Q: What does DFT-PBEsol give for cubic potassium iodide (KI) (Fm-3m, #225)?
A: The a is 6.983 Å, the calculated density is 3.238 g cm⁻³, the mean nearest-neighbour (NN) spacing is 3.492 Å and the K–neighbour distance averaged over the 6 closest atoms is 3.492 Å.
Experimentally, it has a = 7.06 Å and a density of 3.13 g/cm³ (cubic, specific gravity).

Task: estimate the DFT-PBEsol result for rhombohedral zinc silicon nitride (ZnSiN2) (R3m, #160).
Answer: a 3.056 Å, unit-cell edge length c 15.48 Å, calculated density 4.835 g cm⁻³, mean nearest-neighbour (NN) spacing 1.777 Å, minimum first-shell distance around N 1.653 Å and longest N–neighbour distance in the first coordination sphere 2.090 Å

Q: What does DFT-r2SCAN give for A15 AuZr3 (Pm-3n, #223)?
A: The a is 5.510 Å, the calculated density is 9.342 g cm⁻³ and the mean nearest-neighbour (NN) spacing is 2.836 Å.
Experimentally, it has a = 5.486 Å (diffraction).

Task: estimate the DFT-PBEsol result for wurtzite beryllium oxide (P63mc, #186) (P = 3 GPa).
Answer: a 2.684 Å, unit-cell edge length c 4.358 Å, calculated density 3.055 g cm⁻³, mean nearest-neighbour (NN) spacing 1.639 Å, minimum first-shell distance around O 1.639 Å and longest O–neighbour distance in the first coordination sphere 1.646 Å
As measured, BeO (bromellite (zincite type), P63mc) at ambient pressure has a = 2.698, c = 4.377 Å (299 K, X-ray diffraction). As measured, BeO (α, P63mc) at ambient pressure has a density of 3.01 g/cm³.

Q: What does DFT-PBEsol give for tetragonal Ca2N2Zn (I4/mmm, #139)?
A: The a is 3.543 Å, the unit-cell edge length c is 12.44 Å, the calculated density is 3.692 g cm⁻³ and the mean nearest-neighbour (NN) spacing is 2.041 Å.
When it is measured, a = 3.583, c = 12.658 Å.

Q: What does DFT-PBEsol give for rhombohedral potassium lutetium sulfide (KLuS2) (R-3m, #166)?
A: The a is 3.912 Å, the unit-cell edge length c is 21.73 Å, the calculated density is 4.810 g cm⁻³ and the mean nearest-neighbour (NN) spacing is 2.797 Å.
Measurements on KLuS2 (R-3m) find a = 3.949 Å (X-ray diffraction).

Q: What does DFT-PBEsol give for trigonal C2MoV (P-3m1, #164)?
A: The a is 2.866 Å, the unit-cell edge length c is 5.450 Å, the calculated density is 7.322 g cm⁻³ and the mean nearest-neighbour (NN) spacing is 2.124 Å.

Q: What does DFT-PBEsol give for hexagonal close-packed magnesium?
A: The a is 3.182 Å, the unit-cell edge length c is 5.139 Å, the calculated density is 1.792 g cm⁻³, the mean nearest-neighbour (NN) spacing is 3.159 Å, the minimum first-shell distance around Mg is 3.159 Å and the longest Mg–neighbour distance in the first coordination sphere is 3.182 Å.
In experiments on it, a = 3.209, c = 5.211 Å (hcp) and the density is 1.74 g/cm³ (cast).

Q: What does DFT-PBEsol give for TiSi2C3 (I-4m2) (+0.5% biaxial strain in the (001) plane)?
A: The a is 3.159 Å, the unit-cell edge length c is 13.52 Å, the calculated density is 3.447 g cm⁻³, the mean nearest-neighbour (NN) spacing is 1.918 Å, the minimum first-shell distance around C is 1.894 Å and the longest C–neighbour distance in the first coordination sphere is 2.015 Å.

Task: estimate the DFT-PBEsol result for cubic rubidium (Rb) (Im-3m, #229).
Answer: a 5.566 Å, calculated density 1.646 g cm⁻³, mean nearest-neighbour (NN) spacing 4.820 Å and d_min(Rb–any atom) 4.820 Å
When it is measured, a = 5.703 Å (α, cI2, 298 K) and the density is 1.52 g/cm³ (bcc).

Q: What does DFT-PBEsol give for half-Heusler titanium cobalt antimonide?
A: The a is 5.817 Å, the calculated density is 7.712 g cm⁻³ and the mean nearest-neighbour (NN) spacing is 2.519 Å.
Measurements on it find a = 5.872 Å (MgAgAs type (half-Heusler)).

Task: estimate the DFT-PBEsol result for rock-salt SrO (Fm-3m) (+0.5% biaxial strain in the (111) plane).
Answer: a 5.145 Å, calculated density 5.052 g cm⁻³, mean nearest-neighbour (NN) spacing 2.573 Å, minimum first-shell distance around O 2.573 Å, longest O–neighbour distance in the first coordination sphere 2.573 Å and (111) out-of-plane strain -0.337 %
Experiment gives unstrained SrO (Fm-3m) a = 5.14 Å and a density of 4.9 g/cm³.

Task: estimate the DFT-PBEsol result for B1 lead telluride.
Answer: a 6.444 Å, calculated density 8.312 g cm⁻³, mean nearest-neighbour (NN) spacing 3.222 Å and Pb–neighbour distance averaged over the 6 closest atoms 3.222 Å
As measured, it has a = 6.449 Å (rocksalt, single crystal, 200 K, single-crystal x-ray diffraction) and a density of 8.2459 g/cm³ (altaite, 298 K, X-ray).

Q: What does DFT-PBEsol give for rock-salt zirconium carbide?
A: The a is 4.671 Å, the calculated density is 6.728 g cm⁻³, the mean nearest-neighbour (NN) spacing is 2.336 Å and the Zr–neighbour distance averaged over the 6 closest atoms is 2.336 Å.
Experimentally, ZrC (Fm-3m) has a = 4.694 Å and a density of 6.46 g/cm³ (fcc).

Task: estimate the rev-vdW-DF2 result for graphite (carbon) (P63/mmc, #194) (P = 4 GPa).
Answer: a 2.457 Å, unit-cell edge length c 6.169 Å, calculated density 2.473 g cm⁻³, mean nearest-neighbour (NN) spacing 1.419 Å, minimum first-shell distance around C 1.419 Å and longest C–neighbour distance in the first coordination sphere 1.419 Å
Experiment gives C (graphite, P63/mmc) at ambient pressure a = 2.461, c = 6.708 Å. Experiment gives C (hexagonal diamond (lonsdaleite, 2H), P63/mmc) at ambient pressure a density of 3.52 g/cm³ (theoretical density from lattice constants).

Q: What does DFT-PBEsol give for β-silver iodide?
A: The a is 4.559 Å, the unit-cell edge length c is 7.449 Å, the calculated density is 5.815 g cm⁻³ and the mean nearest-neighbour (NN) spacing is 2.792 Å.
Measurements on it find a = 4.58, c = 7.49 Å (hexagonal, X-ray diffraction) and a density of 5.68 g/cm³ (iodyrite).

Task: estimate the DFT-PBEsol result for layered alpha-lithium aluminate (P = 3 GPa).
Answer: a 2.791 Å, unit-cell edge length c 14.06 Å, calculated density 3.463 g cm⁻³, mean nearest-neighbour (NN) spacing 1.952 Å, minimum first-shell distance around O 1.909 Å and longest O–neighbour distance in the first coordination sphere 2.082 Å
In the lab, LiAlO2 (α, R-3m) at ambient pressure shows a = 2.799, c = 14.18 Å and a density of 3.41 g/cm³.

Q: What does DFT-PBEsol give for rock-salt rubidium chloride (Fm-3m, #225) (P = 1 GPa)?
A: The a is 6.426 Å, the calculated density is 3.026 g cm⁻³, the mean nearest-neighbour (NN) spacing is 3.213 Å, the minimum first-shell distance around Rb is 3.213 Å, the longest Rb–neighbour distance in the first coordination sphere is 3.213 Å and the relative volume variation is -5.197 %.
Experimentally, RbCl (Fm-3m) at ambient pressure has a = 6.58 Å. Experimentally, RbCl (cubic, Fm-3m) at ambient pressure has a density of 2.8 g/cm³ (given as specific gravity).

Task: estimate the DFT-PBEsol result for fcc iridium (Fm-3m, #225).
Answer: a 3.830 Å, calculated density 22.72 g cm⁻³, mean nearest-neighbour (NN) spacing 2.708 Å, minimum first-shell distance around Ir 2.708 Å and longest Ir–neighbour distance in the first coordination sphere 2.708 Å
Measurements on it find a = 3.84 Å (fcc, 298 K) and a density of 22.4 g/cm³ (fcc, 293 K).

Task: estimate the DFT-PBEsol result for CNb2S MAX phase (P63/mmc, #194).
Answer: a 3.268 Å, unit-cell edge length c 11.56 Å, calculated density 7.139 g cm⁻³ and mean nearest-neighbour (NN) spacing 2.291 Å
When CNb2S (P63/mmc) is measured, a = 3.299 Å (293 K, powder XRD).

Task: estimate the DFT-PBEsol result for NiAl2 (P-3m1).
Answer: a 2.780 Å, unit-cell edge length c 6.052 Å, calculated density 4.618 g cm⁻³ and mean nearest-neighbour (NN) spacing 2.452 Å

Task: estimate the DFT-PBEsol result for orthorhombic C2MoW (Imm2, #44).
Answer: a 2.896 Å, b-axis lattice constant 5.632 Å, unit-cell edge length c 5.015 Å, calculated density 12.34 g cm⁻³ and mean nearest-neighbour (NN) spacing 2.184 Å

Task: estimate the DFT-PBEsol result for delta-AuSn (under biaxial strain of +1% in the (11-20) plane).
Answer: a 4.352 Å, unit-cell edge length c 5.596 Å, calculated density 11.57 g cm⁻³, mean nearest-neighbour (NN) spacing 2.830 Å, minimum first-shell distance around Au 2.798 Å and longest Au–neighbour distance in the first coordination sphere 2.864 Å
In the lab, unstrained AuSn (NiAs type, P63/mmc) shows a density of 11.6 g/cm³. In the lab, unstrained AuSn (hP4, P63/mmc) shows a = 4.322, c = 5.523 Å.

Q: What does DFT-PBEsol give for bcc tungsten?
A: The a is 3.152 Å, the calculated density is 19.49 g cm⁻³, the mean nearest-neighbour (NN) spacing is 2.730 Å and the W–neighbour distance averaged over the 8 closest atoms is 2.730 Å.
In the lab, it shows a = 3.16 Å (bcc, pyrolytic deposit) and a density of 19.3 g/cm³ (bcc, wire).

Task: estimate the DFT-PBEsol result for MoP (P-6m2) (-1.5% uniaxial strain along [1-100]).
Answer: a 3.174 Å, unit-cell edge length c 3.184 Å, calculated density 7.516 g cm⁻³, mean nearest-neighbour (NN) spacing 2.429 Å, minimum first-shell distance around P 2.429 Å and longest P–neighbour distance in the first coordination sphere 2.437 Å
As measured, unstrained MoP (WC type, P-6m2) has a = 3.23, c = 3.2 Å. As measured, unstrained MoP (hexagonal, P-6m2) has a density of 7.34 g/cm³ (298 K).

Task: estimate the DFT-PBEsol result for tetragonal AlN2Sc (P4/mmm, #123) (ε_[110] = -1.5%, uniaxial).
Answer: a 3.017 Å, unit-cell edge length c 4.328 Å, calculated density 4.215 g cm⁻³, mean nearest-neighbour (NN) spacing 2.113 Å, minimum first-shell distance around Sc 2.113 Å and longest Sc–neighbour distance in the first coordination sphere 2.164 Å

Task: estimate the DFT-PBEsol result for trigonal GaN3ScY (P3m1, #156) (under biaxial strain of -1.5% in the (0001) plane).
Answer: a 3.182 Å, unit-cell edge length c 7.746 Å, calculated density 6.003 g cm⁻³, mean nearest-neighbour (NN) spacing 2.219 Å, minimum first-shell distance around Ga 2.163 Å and longest Ga–neighbour distance in the first coordination sphere 2.193 Å

Task: estimate the DFT-PBEsol result for InTe (Fm-3m) (at 4 GPa).
Answer: a 6.018 Å, calculated density 7.388 g cm⁻³, mean nearest-neighbour (NN) spacing 3.009 Å, minimum first-shell distance around In 3.009 Å, longest In–neighbour distance in the first coordination sphere 3.009 Å and relative volume variation -6.635 %
In the lab, InTe (I4/mcm) at ambient pressure shows a density of 6.29 g/cm³ (298 K). In the lab, InTe (cubic rocksalt, Fm-3m) at ambient pressure shows a = 6.18 Å (300 K, powder X-ray diffraction).

Task: estimate the DFT-PBEsol result for cubic MoTi (Pm-3m, #221).
Answer: a 3.127 Å, calculated density 7.811 g cm⁻³ and mean nearest-neighbour (NN) spacing 2.708 Å

Q: What does DFT-PBEsol give for tetragonal thallium indium diselenide?
A: The a is 7.987 Å, the unit-cell edge length c is 6.814 Å, the calculated density is 7.290 g cm⁻³, the mean nearest-neighbour (NN) spacing is 2.817 Å and the In–neighbour distance averaged over the 4 closest atoms is 2.622 Å.
Experimentally, TlInSe2 (I4/mcm) has a = 8.084, c = 6.844 Å (TlSe type, 298 K, X-ray powder diffraction) and a density of 7.18 g/cm³ (tetragonal, single crystal, 293 K).

Q: What does DFT-PBEsol give for cubic magnesium silicide (Mg2Si) (Fm-3m, #225)?
A: The a is 6.323 Å, the calculated density is 2.015 g cm⁻³, the mean nearest-neighbour (NN) spacing is 2.738 Å, the minimum first-shell distance around Mg is 2.738 Å and the longest Mg–neighbour distance in the first coordination sphere is 2.738 Å.
Experimentally, it has a = 6.351 Å (CaF2 type, 300 K) and a density of 2 g/cm³ (293 K, approximate value).

Task: estimate the DFT-PBEsol result for layered LiO2Rh.
Answer: a 3.050 Å, unit-cell edge length c 13.91 Å, calculated density 6.304 g cm⁻³, mean nearest-neighbour (NN) spacing 2.082 Å, minimum first-shell distance around O 2.053 Å and longest O–neighbour distance in the first coordination sphere 2.167 Å
Measurements on LiO2Rh (R-3m) find a = 3.02, c = 14.3 Å (CsCl2I type).